Simulation summary

Formula, Space group, Case, expt., Theory, Remark, Result
wurtzite CdS, P6_3mc, -, volume = 25.12 Å³/atom (diffraction), PBEsol, -, volume 24.8 Å³ per atom
Ga2AlNAs2, I-4m2, -, -, PBEsol, -, lowest optical phonon at the zone centre (negative if imaginary) 71.42 cm⁻¹
Si2N2O, Cmc2_1, -, -, GW (G0W0@PBE), -, computed smallest direct gap 7.075 eV
PdAl, P2_13, -, -, PET-OMat-S (machine-learned potential), -, volume 14.7 Å³ per atom
GaInN2, R-3m, -, -, PBE, -, mean electron mass 0.27 electron masses
LaSBr, P4/nmm, -, -, PET-OMat-S+D3(BJ) (machine-learned potential), -, volume 25.3 Å³ per atom
rutile SnO2, P4_2/mnm, -1% equibiaxial strain in (001), unstrained SnO2 (P42/mnm): volume = 11.91 Å³/atom (diffraction), AM05+SOC, -, volume 12.1 Å³ per atom
KNaTe, P4/nmm, -, -, PBEsol, -, bulk modulus 18 GPa
Ag2InGe, P4/mmm, -, -, SevenNet-0 (machine-learned potential), without LO-TO splitting, top optical phonon 119 cm⁻¹
TaPt2Al, P4/mmm, -, -, r²SCAN, without LO-TO splitting, top optical phonon 311 cm⁻¹
Ti, Fm-3m, at 4 GPa, Ti (P63/mmc) at ambient pressure: volume = 17.66 Å³/atom (diffraction), GFN1-xTB (tight binding), -, volume 17.9 Å³ per atom
HfZr3C4, Pm-3m, -, -, PET-OMAD-S (machine-learned potential), -, volume 12.6 Å³ per atom
hexagonal VB2, -, -, "a = 3, c = 3.06 Å (C32), density = 5.1 g/cm³ (hexagonal, X-ray)", PBEsol, -, lattice constant a 2.982 Å; lattice constant c 2.985 Å; density 5.241 g/cm³; mean distance to the nearest neighbour 1.907 Å; mean distance from V to its 12 nearest neighbours 2.279 Å
Cd3SnSe4, P4/mmm, -, -, PET-OMAD-S (machine-learned potential), -, volume 23.3 Å³ per atom
PtCu, P6_3/mmc, -, -, SCAN, -, computed band gap 0.00 eV
MgTe, F-43m, -, band gap = 3.6 eV, GW (G0W0@PBEsol), -, computed band gap 3.66 eV
fluorite CaF2, -, -1% equibiaxial strain in (001), "unstrained CaF2 (fluorite, Fm-3m): highest zone-centre phonon = 323 cm⁻¹ (single crystal, 300 K, Raman spectroscopy)", PBEsol, without LO-TO splitting, top optical phonon 332 cm⁻¹
ZnAl2O4 spinel, Fd-3m, at 12 GPa, "ZnAl2O4 (gahnite, Fd-3m) at ambient pressure: density = 4.62 g/cm³ (298 K, specific gravity); ZnAl2O4 (gahnite, spinel, Fd-3m) at ambient pressure: a = 8.085 Å (299 K, X-ray diffraction)", PBEsol, -, lattice constant a 7.957 Å; density 4.834 g/cm³; mean distance to the nearest neighbour 1.891 Å; shortest distance from Al to its first shell of neighbours 1.888 Å; longest distance from Al to its first shell of neighbours 1.888 Å; change in volume -5.135 %
WC-type MoP, -, uniaxially strained by +1.5% along [1-100], -, PBEsol, -, electron-phonon coupling constant λ 0.267; electrons' mean free path at 300 K 10.89 nm
AlB2-type MgB2, P6/mmm, at 10 gigapascals, -, WC, without LO-TO splitting, top optical phonon 711 cm⁻¹
β-NiAl, -, -, -, WC, -, density of states within about 0.4 eV of the Fermi level 0.443 states/eV per atom
CdTe, -, -, thermal conductivity = 6.28 W/(m K), PET-OMAD-S (machine-learned potential), -, mean lattice thermal conductivity at 300 K 6.907 W/(m K); mean lattice thermal conductivity at 300 K with a single isotope of each element 7.076 W/(m K)
rocksalt SrS, -, -, "smallest direct gap = 4.83 eV (NaCl type, single crystal, 2 K, direct gap at X point)", optB86b-vdW, -, computed smallest direct gap 2.888 eV
L12 PtCu3, -, +1.5% equibiaxial strain in (111), -, MEAM (force field), -, lowest optical phonon at the zone centre (negative if imaginary) 97.88 cm⁻¹
TiMoCo6, P-6m2, -, -, r²SCAN, -, bulk modulus 266 GPa
Sc2SbP, P4/mmm, -, -, LAK, -, density of states within about 0.4 eV of the Fermi level 0.105 states/eV per atom
ScInN2, R3m, -, -, LDA, -, computed band gap 1.28 eV
2H-SiC, -, -0.5% equibiaxial strain in (10-10), unstrained SiC (P63mc): volume = 10.34 Å³/atom (diffraction), PET-OMat-S+D3(BJ) (machine-learned potential), -, volume 10.2 Å³ per atom
TaMoN2, P-6m2, -, -, r²SCAN, -, density of states within about 0.2 eV of the Fermi level 0.453 states/eV per atom; mean Fermi velocity 4.744 10⁵ m/s; shear modulus (Hill average) 193.9 GPa; Young's modulus (Hill average) 492.4 GPa; elastic constant C11 625.9 GPa; elastic constant C12 178.6 GPa
rocksalt BaS, Fm-3m, -1% equibiaxial strain in (001), -, PET-OMAD-S (machine-learned potential), -, "energy relative to the unstrained cell 2.272 meV/atom; mean in-plane stress, positive in tension -1.170 GPa"
Rb2BrF, P4/mmm, -, -, PBEsol, doubtful: the cell and its end members may not have kept one structure, energy of mixing from RbF and RbBr in the Fm-3m structure 152.0 meV/atom
L21 ScCu2In, -, -, -, PET-OMAD-S (machine-learned potential), without LO-TO splitting, top optical phonon 234 cm⁻¹